Computed values

SevenNet-0 (machine-learned potential) run on Cu3SbTe4 (P-43m) finished: ΔH_f = -0.11 eV per atom
LAK run on Au2VNb2 (I4/mmm) finished: ΔH_f = -0.11 eV per atom
WC run on TaTl3Te4 (I-43m) finished: ΔH_f = -0.21 eV per atom
HSE06 run on AlIn4P4As (Imm2) finished: ΔH_f = -0.40 eV per atom
MS-PBEl run on Pt2CuAl2 (P3m1) finished: ΔH_f = -0.73 eV per atom
LDA run on GaCoOsTi (F-43m) finished: ΔH_f = -0.50 eV per atom
r2SCAN run on ZnCu2Cl4 (I-42m) finished: ΔH_f = -0.91 eV per atom
TM run on HfTi2Ru (P4/mmm) finished: ΔH_f = -0.34 eV per atom
r2SCAN run on Y4PSb3 (Cmmm) finished: ΔH_f = -1.49 eV per atom
RPA@r²SCAN run on V5Ti (C2/m) finished: ΔH_f = 0.04 eV per atom
vdW-DF-C09 run on RbCl2F (P4/mmm) finished: ΔH_f = -1.73 eV per atom
PBEsol run on In9MoNb2 (Fmmm) finished: ΔH_f = 0.10 eV per atom
LDA run on BS (P-3m1) finished: ΔH_f = -0.52 eV per atom
LDA run on SnHgSe (P3m1) finished: ΔH_f = -0.19 eV per atom
r²SCAN+SOC run on Mg4BaGe2Si (P4/mmm) finished: ΔH_f = -0.43 eV per atom
r2SCAN run on GaSb (P4_2/mnm) finished: ΔH_f = -0.15 eV per atom [expt.: GaSb (F-43m): formation enthalpy = -41.9 kJ/mol, or -0.217 eV per atom]
AM05 run on Cd2Sn2AsBiSb2 (C2) (remark: doubtful: it includes the strain energy of another functional's geometry) finished: ΔH_f = 0.00 eV per atom
LDA run on Al2Se2S (Cm) (remark: doubtful: it includes the strain energy of another functional's geometry) finished: ΔH_f = -0.94 eV per atom
r2SCAN run on Al3N2P (P3m1) finished: ΔH_f = -1.01 eV per atom
MS-B86bl run on AgTiZr (I4mm) finished: ΔH_f = -0.11 eV per atom
vdW-DF-cx run on BaLi4P2 (R-3m) (remark: doubtful: it includes the strain energy of another functional's geometry) finished: ΔH_f = -0.84 eV per atom
PBEsol run on SnSrP2O8 (P-3) finished: ΔH_f = -2.41 eV per atom
HSE06 run on Sc4O (Pm-3m) (remark: doubtful: it includes the strain energy of another functional's geometry) finished: ΔH_f = -1.11 eV per atom
r2SCAN run on SrCs2H4 (I4/mmm) finished: ΔH_f = -0.42 eV per atom